First-principles data

CsCl-type H$_4$NF; DFT-PBEsol; static k value: 8.2
GaNaS$_2$ (I$\bar{4}$2d, #122); DFT (r2SCAN); hole conductivity effective mass (directional harmonic mean): 0.682 m0
Ba2LaRuO6 (P-1), at 4 GPa; hybrid DFT (HSE06) (remark: not the ground state); longest O–neighbour distance in the first coordination sphere: 1.936 Å; relative change in volume ΔV/V$_0$: -2.769 %
AlCaF$_6$ (Fm$\bar{3}$m, #225), +0.75% [111] uniaxial strain; hybrid DFT (HSE06); lowest zone-center optical phonon frequency (negative if imaginary): 17.32 cm⁻¹
TiSrSi$_2$O$_7$ (Cmcm, #63), -0.75% [001] uniaxial strain; DFT-PBEsol; volume: 12.4 Å³ per atom
MAX-phase GaV$_2$C, uniaxially strained by +3.6% along [11$\bar{2}$0], zero transverse strain; DFT (r2SCAN); calculated bandgap: 0.00 eV
Ruddlesden-Popper ZrBa$_2$O$_4$, at p = 12 GPa; r²SCAN+D3(BJ); volume: 15.5 Å³ per atom; vs observed: ZrBa2O4 (I4/mmm) at ambient pressure: volume = 17.16 Å³/atom (diffraction)
SnInSb (P6$_3$mc, #186), uniaxially strained by +2.4% along [0001], zero transverse strain; PET-OMAD-S (machine-learned potential); lowest zone-center optical phonon frequency (negative if imaginary): 44.27 cm⁻¹